1. RbAuO2 (C2/m): HSE06 density 6.947 g/cm³, mean distance to the nearest neighbour 2.229 Å, lattice constant a 8.167 Å, lattice constant b 3.087 Å, lattice constant c 7.112 Å, β of the conventional cell 123.0 °; vs lab value: RbAuO2 (KCuO2 type, Cmcm): density 6.2 g/cm³ (X-ray diffraction)
2. Ca2MgNBi (No. 123): r2SCAN density 5.122 g/cm³, mean distance to the nearest neighbour 2.517 Å, lattice constant a 4.935 Å, lattice constant c 4.360 Å, mean distance from the Bi site to its 12 nearest neighbours 3.358 Å
3. AuYO2 (No. 194): r2SCAN density 9.190 g/cm³, mean distance to the nearest neighbour 2.361 Å, lattice constant a 3.492 Å, lattice constant c 10.88 Å, mean distance from the Au site to its 6 nearest neighbours 2.613 Å
4. La3As2Te (No. 71): r2SCAN density 6.158 g/cm³, mean distance to the nearest neighbour 3.073 Å, lattice constant a 4.423 Å, lattice constant b 6.314 Å, lattice constant c 13.40 Å, mean distance from the Te site to its 6 nearest neighbours 3.238 Å
5. ScMoN3 (No. 40): HSE06 density 4.686 g/cm³, mean distance to the nearest neighbour 1.887 Å, lattice constant a 3.579 Å, lattice constant b 14.29 Å, lattice constant c 5.071 Å, mean distance from the Sc site to its 6 nearest neighbours 2.259 Å
6. ScAlPAs (No. 115): r2SCAN density 3.027 g/cm³, mean distance to the nearest neighbour 2.470 Å, lattice constant a 4.042 Å, lattice constant c 11.94 Å, mean distance from the Sc site to its 4 nearest neighbours 2.589 Å
7. TiSn2Te6 (No. 162): r2SCAN+D3(BJ) density 6.307 g/cm³, mean distance to the nearest neighbour 2.827 Å, lattice constant a 7.158 Å, lattice constant c 6.235 Å, mean distance from the Te site to its 3 nearest neighbours 2.906 Å
8. Ga2Al3P3Sb2 (No. 160): r2SCAN density 3.898 g/cm³, mean distance to the nearest neighbour 2.437 Å, lattice constant a 4.057 Å, lattice constant c 49.91 Å, mean distance from the Sb site to its 4 nearest neighbours 2.586 Å
9. CsCl-type RhIn (Pm-3m), -1% biaxial strain in the (001) plane: r2SCAN density 10.96 g/cm³, mean distance to the nearest neighbour 2.778 Å, shortest distance from Rh to its first shell of neighbours 2.778 Å, longest distance from Rh to its first shell of neighbours 2.778 Å, strain normal to the (001) plane 2.304 %
10. YbMg2Sb2 (No. 164): r2SCAN density 5.542 g/cm³, mean distance to the nearest neighbour 2.918 Å, lattice constant a 4.647 Å, lattice constant c 7.454 Å, mean distance from the Mg site to its 7 nearest neighbours 3.064 Å; vs lab value: a = 4.65, c = 7.54 Å (diffraction)
11. WSe3 (No. 204), -1% (001) biaxial strain: r2SCAN density 7.924 g/cm³, mean distance to the nearest neighbour 2.473 Å, shortest distance from W to its first shell of neighbours 2.470 Å, longest distance from W to its first shell of neighbours 2.483 Å, strain normal to the (001) plane 0.487 %
12. gamma-Mg2GeO4, -1.5% [001] uniaxial strain: HSE06 density 4.414 g/cm³, mean distance to the nearest neighbour 1.853 Å, shortest distance from Ge to its first shell of neighbours 1.776 Å, longest distance from Ge to its first shell of neighbours 1.776 Å, mean transverse strain 0.446 %; vs lab value: unstrained Mg2GeO4 (spinel, Fd-3m): density 4.389 g/cm³ (single crystal, 298 K)
13. Y2ZrNiCu2Al3 (No. 38): r2SCAN density 5.520 g/cm³, mean distance to the nearest neighbour 2.643 Å, lattice constant a 3.959 Å, lattice constant b 11.96 Å, lattice constant c 6.810 Å, mean distance from the Zr site to its 11 nearest neighbours 2.956 Å
14. Sr2Si2AsP3 (No. 5): r2SCAN density 3.509 g/cm³, mean distance to the nearest neighbour 2.458 Å, lattice constant a 10.41 Å, lattice constant b 6.887 Å, lattice constant c 6.930 Å, β of the conventional cell 130.5 °
15. SrAlGaPo4 (No. 23): HSE06 density 6.738 g/cm³, mean distance to the nearest neighbour 2.855 Å, lattice constant a 6.879 Å, lattice constant b 8.528 Å, lattice constant c 8.572 Å, mean distance from the Sr site to its 8 nearest neighbours 3.591 Å
16. TaNb3AsN3 (No. 25): r2SCAN density 9.558 g/cm³, mean distance to the nearest neighbour 2.295 Å, lattice constant a 2.891 Å, lattice constant b 2.985 Å, lattice constant c 11.61 Å, mean distance from the N site to its 6 nearest neighbours 2.244 Å
17. InGaAlN3 (No. 8): r2SCAN density 5.706 g/cm³, mean distance to the nearest neighbour 1.941 Å, lattice constant a 10.85 Å, lattice constant b 3.248 Å, lattice constant c 4.630 Å, β of the conventional cell 115.3 °
18. NiTa7 (No. 123): r2SCAN density 16.13 g/cm³, mean distance to the nearest neighbour 2.797 Å, lattice constant a 4.561 Å, lattice constant c 6.561 Å, mean distance from the Ni site to its 8 nearest neighbours 2.784 Å
19. Cd4LaY (No. 216): r2SCAN density 7.501 g/cm³, mean distance to the nearest neighbour 3.150 Å, lattice constant a 8.434 Å, mean distance from the Cd site to its 6 nearest neighbours 2.982 Å
20. Sr2WMoO8 (No. 82): HSE06 density 5.452 g/cm³, mean distance to the nearest neighbour 1.907 Å, lattice constant a 5.435 Å, lattice constant c 12.03 Å, mean distance from Sr to its 8 nearest neighbours 2.615 Å
21. Ta6SeS (No. 200): r2SCAN density 14.80 g/cm³, mean distance to the nearest neighbour 2.631 Å, lattice constant a 5.120 Å, mean distance from Se to its 12 nearest neighbours 2.864 Å, mean distance from S to its 12 nearest neighbours 2.861 Å
22. TiTaVRh (No. 216): r2SCAN density 10.53 g/cm³, mean distance to the nearest neighbour 2.696 Å, lattice constant a 6.227 Å, mean distance from the V site to its 8 nearest neighbours 2.696 Å
23. In2SeS (No. 160): r2SCAN+D3(BJ) density 5.066 g/cm³, mean distance to the nearest neighbour 2.583 Å, lattice constant a 3.946 Å, lattice constant c 24.85 Å, mean distance from the In site to its 4 nearest neighbours 2.634 Å
24. ZrHfZn4 (No. 216): r2SCAN density 9.027 g/cm³, mean distance to the nearest neighbour 2.733 Å, lattice constant a 7.312 Å, mean distance from the Hf site to its 16 nearest neighbours 3.065 Å
25. Ti3Co6NiPt2 (No. 12): r2SCAN (remark: doubtful) density 10.48 g/cm³, mean distance to the nearest neighbour 2.542 Å, lattice constant a 9.128 Å, lattice constant b 5.160 Å, lattice constant c 6.367 Å, β of the conventional cell 91.79 °
26. NbPt2 (No. 71): PBEsol density 17.20 g/cm³, mean distance to the nearest neighbour 2.785 Å, lattice constant a 2.791 Å, lattice constant b 3.951 Å, lattice constant c 8.457 Å, mean distance from the Pt site to its 12 nearest neighbours 2.803 Å; vs lab value: a = 2.801, b = 3.951, c = 8.459 Å (diffraction, on the paper's own axes)
27. Ga4Al2SbAs5 (C2): r2SCAN density 5.889 g/cm³, mean distance to the nearest neighbour 2.603 Å, lattice constant a 7.175 Å, lattice constant b 21.63 Å, lattice constant c 3.013 Å, β of the conventional cell 90.16 °
28. Tl2SnCd2Te4 (No. 12): r2SCAN density 6.836 g/cm³, mean distance to the nearest neighbour 3.025 Å, lattice constant a 16.92 Å, lattice constant b 4.558 Å, lattice constant c 8.458 Å, β of the conventional cell 109.9 °
29. L12 FePd3, +4.5% (110) biaxial strain: r2SCAN density 10.22 g/cm³, mean distance to the nearest neighbour 2.649 Å, shortest distance from Pd to its first shell of neighbours 2.649 Å, longest distance from Pd to its first shell of neighbours 2.852 Å, strain normal to the (110) plane -2.945 %
30. RbZnScBr6 (No. 149): r2SCAN density 3.593 g/cm³, mean distance to the nearest neighbour 2.721 Å, lattice constant a 6.827 Å, lattice constant c 7.731 Å, mean distance from the Sc site to its 6 nearest neighbours 2.656 Å
31. Pd9AgAu2 (No. 164): r2SCAN density 13.03 g/cm³, mean distance to the nearest neighbour 2.791 Å, lattice constant a 5.590 Å, lattice constant c 6.874 Å, mean distance from Ag to its 12 nearest neighbours 2.800 Å, mean distance from Au to its 12 nearest neighbours 2.798 Å
32. Cu3Pd (No. 166): r2SCAN density 9.820 g/cm³, mean distance to the nearest neighbour 2.521 Å, lattice constant a 8.208 Å, lattice constant c 2.583 Å, mean distance from the Pd site to its 8 nearest neighbours 2.536 Å